PBEsol run on La-Ni-Bi compound LaNiBi [P63/mmc] finished: density = 9.346 g/cm³, mean distance to the nearest neighbour = 2.834 Å, lattice constant a = 4.490 Å, lattice constant c = 8.274 Å, mean distance from the Bi site to its 3 nearest neighbours = 2.593 Å
HSE06 run on cesium scandium bromide Cs2ScBr5 [P4/mmm] finished: density = 3.496 g/cm³, mean distance to the nearest neighbour = 2.950 Å, lattice constant a = 7.938 Å, lattice constant c = 5.355 Å, mean distance from the Br site to its first shell of neighbours = 2.646 Å
r2SCAN run on barium tin antimonide Ba4Sn2Sb5 [P2/m] finished: density = 5.811 g/cm³, mean distance to the nearest neighbour = 3.174 Å, lattice constant a = 8.094 Å, lattice constant b = 5.121 Å, lattice constant c = 9.668 Å, β of the conventional cell = 95.63 °
r2SCAN run on titanium vanadium platinum silicide Ti3VPt2Si3 [P3m1] finished: density = 7.278 g/cm³, mean distance to the nearest neighbour = 2.494 Å, lattice constant a = 4.000 Å, lattice constant c = 11.02 Å, mean distance from the V site to its 8 nearest neighbours = 2.573 Å
r2SCAN+D3(BJ) run on Ga4Se3S [P3m1] (remark: doubtful) finished: density = 4.794 g/cm³
r2SCAN run on As3Ga8Sb5 [R3m] finished: density = 5.435 g/cm³, mean distance to the nearest neighbour = 2.546 Å, lattice constant a = 4.222 Å, lattice constant c = 82.62 Å, mean distance from the Ga site to its 4 nearest neighbours = 2.585 Å
PBEsol run on PtCo4In [P-6m2] finished: density = 11.70 g/cm³, mean distance to the nearest neighbour = 2.401 Å, lattice constant a = 4.195 Å, lattice constant c = 5.083 Å, mean distance from the Co site to its first shell of neighbours = 2.667 Å
r2SCAN run on Ag7Pt2 [I4/mmm] finished: density = 12.63 g/cm³, mean distance to the nearest neighbour = 2.846 Å, lattice constant a = 2.853 Å, lattice constant c = 37.00 Å, mean distance from the Pt site to its 12 nearest neighbours = 2.846 Å
rVV10 run on As2Br2SeTe [P1] finished: density = 4.921 g/cm³, mean distance to the nearest neighbour = 2.663 Å, lattice constant a = 7.433 Å, lattice constant b = 7.530 Å, lattice constant c = 7.953 Å
HSE06+D3 run on CH4N2Se [P21/c] finished: density = 1.957 g/cm³, mean distance to the nearest neighbour = 1.160 Å, lattice constant a = 4.342 Å, lattice constant b = 7.305 Å, lattice constant c = 13.32 Å, β of the conventional cell = 98.64 °
PBEsol run on Ta-Nb-Co compound TaNbCo4 [P63mc], antiferromagnetic order between adjacent (11-20) planes finished: density = 11.58 g/cm³, mean distance to the nearest neighbour = 2.470 Å
r2SCAN run on GeSiY [P-6m2], P-6m2-type order, 33% pairs of dissimilar atoms finished: density = 5.140 g/cm³, mean distance to the nearest neighbour = 2.668 Å, lattice constant a = 4.237 Å, lattice constant c = 23.64 Å
r2SCAN run on Ge3Sc4Si [P-1], P-1-type order, 50% pairs of dissimilar atoms finished: density = 4.689 g/cm³, mean distance to the nearest neighbour = 2.655 Å, lattice constant a = 6.575 Å, lattice constant b = 6.577 Å, lattice constant c = 8.027 Å
HSE06 run on lithium selenide LiSe [Cmce] finished: density = 3.623 g/cm³, mean distance to the nearest neighbour = 2.512 Å, lattice constant a = 7.492 Å, lattice constant b = 7.296 Å, lattice constant c = 5.763 Å, mean distance from the Se site to its first shell of neighbours = 2.411 Å
PBEsol run on Ba2IrScO6 [Fm-3m] finished: density = 7.593 g/cm³, mean distance to the nearest neighbour = 2.157 Å, lattice constant a = 8.101 Å, mean distance from the Sc site to its 6 nearest neighbours = 2.085 Å; vs measured: a = 8.139 Å (3 K, neutron powder diffraction)
r2SCAN run on As4Ca3Sb2Sr3 [P-62m] finished: density = 4.145 g/cm³, mean distance to the nearest neighbour = 2.891 Å, lattice constant a = 8.233 Å, lattice constant c = 6.322 Å, mean distance from the Sb site to its first shell of neighbours = 2.874 Å